First-principles data

Calculations on PdBa2Se (R-3m, rhombohedral) with DFT (PBEsol) yield a volume of 33.9 Å³/atom.

Calculations on coesite (SiO2) (C2/c) (-0.5% biaxial strain in the (010) plane) with DFT (PBEsol) yield a volume of 11.5 Å³/atom. As measured, unstrained SiO2 (C2/c) has a volume of 11.38 Å³/atom (diffraction).

Calculations on La5C (R-3m) with SG4 yield a volume of 30.5 Å³/atom.

With HSE06 hybrid DFT, we obtain for Ta2MgO6 (C2/m, monoclinic) (remark: doubtful: the cells may differ in a second way, such as a distortion that only some of them made, so their differences needn't come from the stated change) a volume of 12.4 Å³/atom. In the lab, Ta2MgO6 (P42/mnm) shows a volume of 11.38 Å³/atom (diffraction).

Calculations on GaTi4O2S (P-6m2, hexagonal) with DFT-LDA yield a volume of 11.8 Å³/atom.

Calculations on ordered Si0.5Ge0.5 (Pmma, orthorhombic) (+4.5% biaxial strain in the (010) plane) with PET-OMat-S (machine-learned potential) yield a volume of 23.6 Å³/atom.

With PET-OMAD-S (machine-learned potential), we obtain for Ag2BaSiSe4 (I-42m, tetragonal) (+1.5% biaxial strain in the (001) plane) a volume of 25.5 Å³/atom.

With HISS, we obtain for D019 InNi3 (+3% biaxial strain in the (11-20) plane) (remark: doubtful: the cell isn't fully relaxed) a volume of 14.3 Å³/atom.

Calculations on Li6AsSb (P-6m2) with PET-OMAD-S (machine-learned potential) yield a volume of 17.5 Å³/atom.

Calculations on Zr3HfCN3 (Amm2) with r2SCAN meta-GGA yield a volume of 12.2 Å³/atom.

Calculations on Cu4Zr3Ge2 (P-62m, hexagonal) with HSE06 hybrid DFT yield a volume of 16.0 Å³/atom.

With DFT (PBEsol), we obtain for Zn3BeTe3S (Cm, monoclinic) a volume of 23.9 Å³/atom.

Calculations on Al2Co (Fm-3m, cubic) with GAM yield a volume of 14.8 Å³/atom.

Calculations on NiCoHfSi3 (R3m, rhombohedral) (-0.5% biaxial strain in the (0001) plane) with DFT-LDA yield a volume of 14.0 Å³/atom.

Calculations on SnSe2 (R-3m, rhombohedral) with optB88-vdW yield a volume of 27.5 Å³/atom. In the lab, SnSe2 (P-3m1) shows a volume of 25.73 Å³/atom (diffraction).

Calculations on ordered InAs0.75Sb0.25 (R3m, rhombohedral) with MACE-MPA-0 (machine-learned potential) yield a volume of 31.3 Å³/atom.